First-principles data

Task: estimate the DFT-r2SCAN result for SnGe5Si2 in R3m.
Answer: N(E) within ~0.4 eV of E$_{F}$ 0.030 states/eV per atom

Task: estimate the DFT-PBEsol result for the (11-20) surface of ThCd2 in P6/mmm (15.1 Å film) (remark: doubtful).
Answer: N(E) within ~0.2 eV of E$_{F}$ 0.939 states/eV per atom

Q: What does DFT-PBE give for the (100) surface of CaNi2As2 in I4/mmm (8.2 Å film)?
A: The E$_{surf}$ is 0.90 J m⁻².

Task: estimate the DFT-PBE result for hexagonal cesium cadmium bromide.
Answer: formation energy per atom -1.36 eV per atom
Experimentally, it has a formation enthalpy of -743 kJ/mol, or -1.54 eV/atom (powder, 298.1 K, solution calorimetry).

Task: estimate the DFT-PBEsol result for Hf$_{2}$ZrCN$_{2}$ (110) in I4mm (4.5 Å thick layer).
Answer: work function Φ 2.66 eV

Task: estimate the DFT-PBE result for the (11-20) surface of WC-type MoN in P-6m2 (8.6 Å film) (remark: doubtful).
Answer: electronic DOS g(E$_{F}$) 0.600 states/eV per atom

Q: What does DFT-PBE give for a neutral Hf monovacancy (next to 2 Hf, 10 Si and 2 Ta) in Hf$_{3}$TaSi$_{8}$ in C222 (24-atom host supercell)?
A: The N(E) within ~0.4 eV of E$_{F}$ is 0.351 states/eV per atom.

Q: What does B3LYP give for Y3Sc2GaN6 in P3m1?
A: The calculated largest E$_{g}$ near the Fermi energy is 1.760 eV and the calculated E$_{LUMO}$ − E$_{HOMO}$ is 1.760 eV.

Task: estimate the PET-OMAD-S (machine-learned potential) result for a neutral Sc monovacancy (site 3 of 3) in YSc$_{5}$N$_{6}$ in P$\bar{3}$m1 (36 atoms per supercell, pure elements as reference).
Answer: formation energy E$_{f}$ 9.73 eV

Task: estimate the DFT-PBEsol result for a neutral N monovacancy (next to 3 Ga and 3 Sc) in Sc$_{2}$InGaN$_{4}$ in R$\bar{3}$m (32-atom host supercell).
Answer: average outward relaxation of the first-neighbor shell around the defect 0.017 Å and largest atomic shift in the host crystal 0.044 Å

Task: estimate the DFT-PBE result for PtNiSi$_{2}$ in P4mm.
Answer: N(E) within ~0.4 eV of E$_{F}$ 0.248 states/eV per atom

Task: estimate the DFT-PBEsol result for BaPb$_{3}$ (0001) in R$\bar{3}$m (5.7 Å thick layer).
Answer: E$_{surf}$ 0.40 J m⁻²

Task: estimate the DFT-r2SCAN result for the (100) surface of Li2AuNiO4 in I-4m2 (6.5 Å film) (remark: doubtful: it includes the strain energy of another functional's geometry).
Answer: E$_{surf}$ 0.49 J m⁻²

Task: estimate the DFT-PBEsol result for a film, in (10$\bar{1}$0) orientation, of barium chloride (≈14 Å thick, Cl → I substitution at the outermost Cl sites).
Answer: CBM depth below vacuum 2.91 eV

Q: What does DFT-PBE give for orthorhombic zinc monoantimonide (010) (11.7 Å thick layer)?
A: The average nearest-neighbor distance ⟨d$_{NN}$⟩ is 2.648 Å, the geometric slab thickness excluding atomic radii is 9.777 Å and the minimum interatomic distance is 2.604 Å.

Task: estimate the HSE06+D3(BJ) result for a neutral Cd monovacancy in perovskite cesium cadmium fluoride (40-atom host supercell).
Answer: calculated E$_{LUMO}$ − E$_{HOMO}$ 0.357 eV, total magnetic moment per cell 2 μB and maximum atom-resolved spin moment 0.169 μB